Crystal, Space group, Case, measured, Theory, Remark, Ionization potential [eV]
ordered In0.5Al0.5Sb(11-20) slab, "R3m, no. 160", 4.5 Å film, -, PBE, -, 5.0
beta-Si3N4(0001) slab, "P63/m, no. 176", 4.4 Å film, -, HSE06@PBE, -, 6.7
BN, "P-6m2, no. 187", "two-dimensional (2D) nanosheet, 1 layer", -, HSE06, -, 6.6
zinc blende AlAs(110) slab, "F-43m, no. 216", 4.1 Å film, AlAs (F-43m): ionisation energy 6 eV, r²SCAN, -, 5.9
alpha-cristobalite SiO2, P41212, "(001) surface, 7.1 Å film", SiO2 (amorphous): ionisation energy 9.4 eV, LDA, -, 8.4
ordered Sn0.25Si0.75(110) slab, "C2/m, no. 12", "3.9 Å film, hydrogen-capped", -, PBE0@PBE, -, 6.5
ordered Si0.5Ge0.25Sn0.25(11-20) slab, "P3m1, no. 156", "6.2 Å film, hydrogen-capped", -, PBE, -, 5.1
Sc2GaN3(10-10) slab, "P-3m1, no. 164", 8.1 Å film, -, PBE, -, 4.2
InGaO3(0001) slab, "R-3, no. 148", 14.1 Å film, -, PBE0@PBE, -, 7.9
HfO2, -, "neutral point defect V_O in a sheet, 36-atom cell", -, PBE, doubtful, 4.7
zinc blende CdTe(110) slab, "F-43m, no. 216", 7.0 Å film, ionisation energy 5.78 eV ((110) face), HSE06@PBE, -, 5.7
wurtzite GaAs(10-10) slab, -, 13.9 Å film, GaAs (F-43m): ionisation energy 5.5 eV (sum of gap and electron affinity), PBE+D3(BJ), -, 4.7